HSE predicts that Cd3MgS2Se2 (R3m, no. 160) (at 6 GPa) has a calculated smallest direct gap of 1.979 eV.
RS-DDH predicts that GaIn3Te4 (R3m, no. 160) has a calculated smallest direct gap of 0.808 eV.
HSEsol predicts that PbS4Sn2Zn (Cm, no. 8) (+3% equibiaxial strain in (100)) has a calculated smallest direct gap of 1.552 eV, an energy relative to the unstrained cell of 7.112 meV/atom and a mean in-plane stress, positive in tension of 1.493 GPa.
In the lab, Ga0.5In0.5As (alloy, F-43m) shows a band gap of 0.81 eV. HSE gives InGaAs2 (R3m) a calculated smallest direct gap of 0.454 eV.
HSE12s+SOC gives Cd5Hg3S8 (R3m, no. 160) a calculated smallest direct gap of 1.343 eV.
HSE12 predicts that Al2GaP2Sb (I-4m2, no. 119) (at 4 GPa) has a calculated smallest direct gap of 1.945 eV.
HSE gives Ge3Si2 (I41/amd, no. 141) a calculated smallest direct gap of 0.936 eV.
SCAN+rVV10 predicts that cesium lead iodide (CsPbI3) (R-3c, no. 167) has a calculated smallest direct gap of 1.779 eV.
HISS predicts that F8SrY2 (C2/m, no. 12) (under uniaxial strain of -1.5% in the [001] direction, other dimensions fixed) has a calculated smallest direct gap of 10.65 eV.
Experiment gives BN (hexagonal (h-BN), P63/mmc) a smallest direct gap of 6.45 eV (film, doped, 300 K, photocurrent excitation spectroscopy). GLLB-SC gives boron nitride (BN) (F-43m, no. 216) (uniaxial strain ε = +2.4% along [001]) a calculated smallest direct gap of 11.12 eV.
GLLB-SC gives Al2GaP3 (P3m1, no. 156) (at 4 GPa) a calculated smallest direct gap of 3.422 eV.
OFR2 gives ClHfS2Tl (P21/m, no. 11) (uniaxial strain ε = -1.5% along [010]) a calculated smallest direct gap of 1.438 eV.
r2SCAN+D3(BJ)-ATM gives Cd2Si2P3As (C2) a calculated smallest direct gap of 1.531 eV.
When Al2GaN3 (alloy, P63mc) is measured, the band gap is 4.87 eV (film, optical transmittance and reflectance). DFT-LDA gives Al2GaN3 (I4/mmm, no. 139) (+0.8% equibiaxial strain in (001)) a calculated smallest direct gap of 3.215 eV.
DFT-LDA predicts that MgSSeTe2Tl2 (P1, no. 1) has a calculated smallest direct gap of 0.302 eV.
r²SCAN gives GeSi3Sn2 (I-4m2, no. 119) a calculated smallest direct gap of 0.482 eV.
SOGGA11-X gives Ge3Si11 (R3m) a calculated smallest direct gap of 3.653 eV.
GW (G₀W₀@r2SCAN) predicts that magnesium carbonate (MgCO3) (P321, no. 150) (under uniaxial strain of +2% in the [0001] direction, other dimensions fixed) has a calculated smallest direct gap of 8.617 eV.
r2SCAN+D3(BJ)-ATM predicts that Mg5S3SeTe (Imm2, no. 44) (at 0.5 GPa) has a calculated smallest direct gap of 2.552 eV.
M06 gives Sb2Se2Te (R-3m, no. 166) a calculated smallest direct gap of 1.713 eV.
HSE gives GeSi3 (Cm, no. 8) a calculated smallest direct gap of 1.419 eV.
Experimentally, SrHfO3 (Pnma) has a band gap of 6.1 eV (film, spectroscopic ellipsometry). mTASK gives tetragonal SrHfO3 (I4/mcm) (+0.75% biaxial strain in the (110) plane) a calculated smallest direct gap of 5.706 eV.
HSE predicts that Cd5MgTe6 (C222, no. 21) ([010]–[001] shear strain: +3%) has a calculated smallest direct gap of 1.698 eV, an energy relative to the unstrained cell of 1.980 meV/atom and a shear stress of 0.603 GPa.
B1WC gives HgSeTeZn (P3m1, no. 156) (+1.5% equibiaxial strain in (001)) a calculated smallest direct gap of 0.281 eV.
GGA-PBEsol predicts that scheelite-type calcium tungstate (at 6 GPa) has a calculated smallest direct gap of 4.056 eV.
HSE gives As2MgO6 (P-31m, no. 162) a calculated smallest direct gap of 5.614 eV.
HSE predicts that Au2HgSSe3Sn (Cm, no. 8) (remark: doubtful: the k-points may have missed a band edge, or a crossing of bands) has a calculated smallest direct gap of 0.290 eV.
GGA-PBEsol gives BMgN2Na (I-4m2, no. 119) (uniaxial strain ε = -1.5% along [001]) a calculated smallest direct gap of 2.795 eV.
GGA-PBEsol predicts that CsHgLiTe2 (I-4m2, no. 119) has a calculated smallest direct gap of 0.726 eV.
HSEsol gives Al3As2P (I-4m2, no. 119) (at 1 GPa) a calculated smallest direct gap of 2.432 eV.
HSE predicts that S3SeSn2 (R-3m, no. 166) (+1.2% equibiaxial strain in (0001)) has a calculated smallest direct gap of 1.554 eV.
HISS gives C3Ge2Si (P3m1, no. 156) a calculated smallest direct gap of 4.799 eV.